Compound & Space group & System & Theory & Result & measured \\
\hline
CsBe4P3 & P4/mmm & +2% uniaxial strain along [100] & PBEsol & average volume per atom 16.8 Å³ per atom & - \\
NaIrS$_2$ & P$\bar{3}$m1, trigonal & - & rev-vdW-DF2 & CBM effective mass 0.37 mₑ & - \\
monoclinic wolframite ScNbO$_4$ & - & -2% uniaxial strain parallel to [001] & HSE06 & theoretical bandgap 5.22 eV & unstrained ScNbO4 (monoclinic wolframite-type, P2/c): band gap 4.8 eV (powder, UV-vis diffuse reflectance) \\
Al$_5$PBi$_2$Sb$_2$ & R3m, rhombohedral & biaxial ε$_∥$ = -0.8%, (0001) plane & PET-OMat-S (machine-learned potential) & strain energy per atom 1.199 meV atom⁻¹; average of the two in-plane principal stresses (tension taken as positive) -0.840 GPa & - \\
AuZn$_5$ & P$\bar{6}$2m, hexagonal & - & HSE06 & enthalpy of formation -0.13 eV/atom & - \\
ScInO3 & Pmn21 & - & r²SCAN+D3(BJ)-ATM & CBM effective mass 0.35 mₑ & - \\
AgSnGaF$_6$ & P3, trigonal & ε$_{biax}$ = +3% in the (0001) plane, all other strains zero & BEEF-vdW & strain energy per atom 5.229 meV atom⁻¹; average of the two in-plane principal stresses (tension taken as positive) 2.043 GPa & - \\
Zr$_4$Rh$_4$BiSb$_3$ & P$\bar{4}$3m, cubic & - & LDA & CBM effective mass 1.71 mₑ & - \\